Formula	Symmetry	System	Method	Remark	Result	measured
HfNbCSi	R3m	-	PET-MAD-S 1.6 (machine-learned potential)	-	formation energy -0.67 eV per atom	-
Ca2CrSbO5	Ima2	-	PBE+U	-	a-axis length 16.72 angstrom; lattice constant b 5.482 angstrom; c 5.404 angstrom	-
α-W2C	P-3m1	-	revTPSS	-	V/N 12.3 Å3/atom	-
W2SSe3	P-6m2	P-6m2-type order, 15% pairs of dissimilar atoms	PBE+D3(BJ)	-	ΔE relative to the P3m1 configuration 2.335 meV atom⁻¹	-
Sn3N4	I-43d	-	HSE06@PBE	doubtful: a single step from semilocal orbitals may not be sound here	calculated electronic band gap 0.78 eV	Sn3N4 (Fd-3m): band gap 1.6 eV (powder, soft X-ray absorption and emission spectroscopy)
BaI2	P-3m1	-	PBE+D3	-	calculated direct gap Eg,dir 3.715 eV	-
GaAlSb2	P3m1	-	MS2	-	V/N 28.9 Å3/atom	-
NbTiV2Si4	Pmmm	-	optB88-vdW	-	N(E) within ~0.2 eV of EF 0.678 states/eV per atom	-
rock-salt ZnO	Fm-3m	-	optB88-vdW	-	calculated electronic band gap 0.99 eV	ZnO (P63mc): band gap 3.4 eV
Fe2OF3	Amm2	-	DFT (PBEsol)	doubtful	magnetic moment 1.50 Bohr magnetons per atom	-
Cd2SeTe	P3m1	-	r2SCAN meta-GGA	-	V/N 32.0 Å3/atom	-
Nb3CrN4	C2/m	-	DFT (PBE)	not the ground state	N(E) within ~0.2 eV of EF 0.496 states/eV per atom; spin polarization ratio near the Fermi energy 21.34 %; largest on-site spin moment 2.237 Bohr magnetons	-
Ca2AsH	P-6m2	at a pressure of 6 GPa	r2SCAN meta-GGA	-	me* 1.31 m0	-
Ru2Cu3Al3	P-6m2	-	DFT-LDA	-	calculated electronic band gap 0.00 eV	-
SnS	P4/nmm	-	rev-vdW-DF2	without LO-TO splitting	ω_max(Γ) 196 1/cm	-
Fe3Co2Ni	Cmmm	+3% uniaxial strain along [100]	DFT (PBEsol)	-	a-axis length 3.909 angstrom; lattice constant b 11.64 angstrom; c 2.899 angstrom; mass per unit volume 8.661 g/cm^3; mean nearest-neighbour distance 2.417 angstrom; shortest bond length from Fe to its first coordination sphere 2.405 angstrom	-
Sr2HgB2O6	R-3m	-1% biaxial strain in the (0001) plane	DFT (PBE)	doubtful	mh* (harmonic average over directions) 1.316 m0	-
Ni3GeSi2	P21/m	-1% biaxial strain in the (001) plane	PET-OMat-S (machine-learned potential)	-	V/N 12.0 Å3/atom	-
matlockite-type CaFI	P4/nmm	-	GW (G0W0@PBE)	-	calculated direct gap Eg,dir 6.616 eV	-
SrCr2Co6P5	Pmmn	-	DFT (PBE)	-	magnetic moment 0.11 Bohr magnetons per atom	-
L10 NiFe	P4/mmm	+0.75% strain applied along the [001] axis	EAM (force field)	-	strain energy Es 0.202 meV atom⁻¹; stress along the uniaxial loading direction (positive for tension) 0.856 GPa	-
Y2BiO2	I4/mmm	(001) biaxial strain, ε = +0.75%	DFT (PBE)	-	V/N 20.7 Å3/atom	-
Ge3Si3N8	C2	-	DFT (PBEsol)	-	mass per unit volume 4.714 g/cm^3; mean nearest-neighbour distance 1.763 angstrom; a-axis length 9.365 angstrom; lattice constant b 6.638 angstrom; c 6.575 angstrom; angle β between the conventional lattice vectors a and c 134.4 °	-
HfTiN2	P4/mmm	+1.6% axial strain along [110] at fixed cross-section	DFT (PBE)	-	N(E) within ~0.2 eV of EF 0.418 states/eV per atom; average band velocity magnitude at EF 7.264 10⁵ m/s; strain energy Es 4.720 meV atom⁻¹; stress along the uniaxial loading direction (positive for tension) 8.530 GPa	-
HfZr3Se8	P-43m	-	PBE0@PBE	-	calculated electronic band gap 2.24 eV	-
Al2SeS	-	two-dimensional (2D) nanosheet, isotropic in-plane strain of +1.5%	HSE06 hybrid DFT	-	calculated electronic band gap 2.80 eV	-
PbCP2H5I3	Amm2	-	DFT (PBE)	-	me* 0.29 m0	-
In2AsP	P-4m2	-	PBE+D3(BJ)	-	formation energy -0.17 eV per atom	-
Mn2CoPO7	Cm	-	PBE+U	-	magnetic moment 0.00 Bohr magnetons per atom	-
ScTlS2	P6_3/mmc	-	PET-OMAD-S (machine-learned potential)	-	V/N 22.2 Å3/atom	-
VSeTe	-	two-dimensional (2D) nanosheet	HSE03	doubtful: the run may have ended in a false, metastable or unconverged electronic or spin state	largest on-site spin moment 1.537 Bohr magnetons	-
AlB3N4	P3m1	(11-20) biaxial strain, ε = -2%	DFT (PBE)	-	calculated electronic band gap 3.55 eV	-